Within DFT-PBEsol, MoLuO4Br (P-1, triclinic) (uniaxial [001] strain of +0.8%) (remark: without LO-TO splitting) is found to have a top zone-centre optical mode of 943 cm^-1.

GaAl2As2Sb (P3m1) was studied in DFT-PBEsol (remark: without LO-TO splitting), where its top zone-centre optical mode equals 363 cm^-1.

Ba2Ca2SiGeO8 (Pm) was studied in DFT-r2SCAN (remark: without LO-TO splitting), where its top zone-centre optical mode equals 923 cm^-1.

Within DFT-PBEsol, Sc6As2PS3 (C2/m) (remark: without LO-TO splitting) is found to have a top zone-centre optical mode of 341 cm^-1.

hcp Ar (at 4 GPa) was studied in PBEsol+D3(BJ) (remark: without LO-TO splitting), where its top zone-centre optical mode equals 166 cm^-1.

PdZr2Si2 (Immm, orthorhombic) was studied in DFT-r2SCAN (remark: without LO-TO splitting), where its top zone-centre optical mode equals 435 cm^-1.

ordered Hg0.5Zn0.5S (Pna2_1, orthorhombic) (+1% equibiaxial strain in (001)) was studied in DFT-PBEsol (remark: without LO-TO splitting), where its top zone-centre optical mode equals 318 cm^-1.

Zn2CuMg (I4/mmm, tetragonal) was studied in DFT-PBEsol (remark: without LO-TO splitting), where its top zone-centre optical mode equals 301 cm^-1.

Within DFT-HSE06, Al3GaBAs5 (R3m, rhombohedral) ((0001)-plane biaxial strain: +1.5%, cell clamped out of plane) (remark: without LO-TO splitting) is found to have a top zone-centre optical mode of 641 cm^-1.

ordered Si0.5Ge0.5Cl2 (Pmn2_1, orthorhombic) (+2% equibiaxial strain in (100)) was studied in HSE06+D3 (remark: without LO-TO splitting), where its top zone-centre optical mode equals 612 cm^-1.

Within MACE-MPA-0 (machine-learned potential), ordered CuIn0.5Ga0.5 (P4/mmm, tetragonal) (remark: without LO-TO splitting) is found to have a top zone-centre optical mode of 144 cm^-1.

Within GAM, BaO2 (Cmcm, orthorhombic) (uniaxial [010] strain of -2.4%) (remark: without LO-TO splitting) is found to have a top zone-centre optical mode of 834 cm^-1. When unstrained BaO2 (I4/mmm) is measured, the highest zone-centre phonon is 843 cm⁻¹ (powder, Raman).

Within DFT-PBEsol, Al3AgSc4 (Pmmm, orthorhombic) (remark: without LO-TO splitting) is found to have a top zone-centre optical mode of 332 cm^-1.

Within PET-OMat-S (machine-learned potential), B7N2P4As (R3m, rhombohedral) (remark: without LO-TO splitting) is found to have a top zone-centre optical mode of 964 cm^-1.

ordered W0.8Mo0.2 (Fmmm, orthorhombic) was studied in PET-OMAD-S (machine-learned potential) (remark: without LO-TO splitting), where its top zone-centre optical mode equals 230 cm^-1.

Pb2S3 (C2/m, monoclinic) was studied in DFT (LDA) (remark: without LO-TO splitting), where its top zone-centre optical mode equals 407 cm^-1.